Q: What does PW91 give for Sn2Cu3Ag3 (#25)?
A: The density of states within about 0.2 eV of the Fermi energy is 0.272 states/eV per atom.

Q: What does PBE+D3(BJ) give for MoW2NbS8 (#25)?
A: The lowest optical phonon frequency at Γ (imaginary shown as negative) is 29.85 cm-1.

Task: estimate the PBE result for Al4CrLa (#51).
Answer: net magnetic moment μ 0.39 μB/atom

Task: estimate the r²SCAN+D3(BJ) result for B4N3Sb (#187) (remark: doubtful: it includes the strain energy of another functional's geometry).
Answer: formation energy 1.18 eV per atom

Task: estimate the LAK result for Zr2SrBaO6 (#25) (biaxially strained by +1.5% in the (001) plane, cell otherwise fixed).
Answer: conduction-band effective mass 0.58 m₀

Q: What does PBE give for AlInAsSb (#160) (using the GaAlAsSb cell parameters)?
A: The lowest optical phonon frequency at Γ (imaginary shown as negative) is 36.66 cm-1.

Q: What does PBEsol give for K2NiCl4 (P4/mmm) (remark: doubtful)?
A: The conduction-band effective mass is 1.34 m₀.

Q: What does PBEsol give for AlAuNi2Sb2 (#160) (under biaxial strain of -2.4% in the (0001) plane)?
A: The atomic volume is 17.2 A^3/atom.

Q: What does PBE give for WNb2TaGe4 (#160)?
A: The volumetric mass density is 9.719 g cm⁻³, the mean nearest-neighbor separation is 2.587 angstrom, the a-axis lattice constant is 3.723 angstrom, the lattice parameter c is 35.93 angstrom and the average nearest-neighbor distance at the 6-coordinate Ge site is 2.620 angstrom.

Task: estimate the AM05 result for AlGaSe3 (#8).
Answer: conduction-band effective mass 0.18 m₀

Task: estimate the WC result for TiNb2Sr3O9 (#164).
Answer: atomic volume 12.7 A^3/atom

Task: estimate the r2SCAN result for 27R-silicon carbide.
Answer: conduction-band effective mass 0.39 m₀
In experiments on SiC (α, wurtzite, P63mc), the electron mass is 0.6 m_e.

Q: What does PBE+D3(BJ) give for AgO4I (#121) (under biaxial strain of +0.5% in the (001) plane)?
A: The atomic volume is 16.2 A^3/atom.
Experimentally, unstrained AgO4I (I41/a) has a volume of 14.51 Å³/atom (diffraction).

Q: What does PBEsol give for paraelectric lithium tantalate (uniaxial ε_[1-100] = -2.25%, ε⊥ = 0) (remark: without LO-TO splitting)?
A: The highest-frequency Γ mode without LO–TO splitting is 918 cm-1.

Q: What does MACE-MPA-0 (machine-learned potential) give for Zn2CdMgO4 (#5) (C2-ordered)?
A: The Hill-averaged shear modulus GH is 26.91 GPa, the VRH Young's modulus is 73.92 GPa, the maximum phonon frequency at Γ (simulation cell) is 556.5 cm-1, the energy relative to the Amm2 ordering is -11.35 meV/atom, the Poisson's ratio (Voigt–Reuss–Hill average) is 0.373 and the longitudinal wave speed cL in a polycrystal is 5.211 km/s.

Q: What does rigid-ion Morse (force field) give for Sr2TiSnO6 (P4/mmm)?
A: The atomic volume is 12.8 A^3/atom.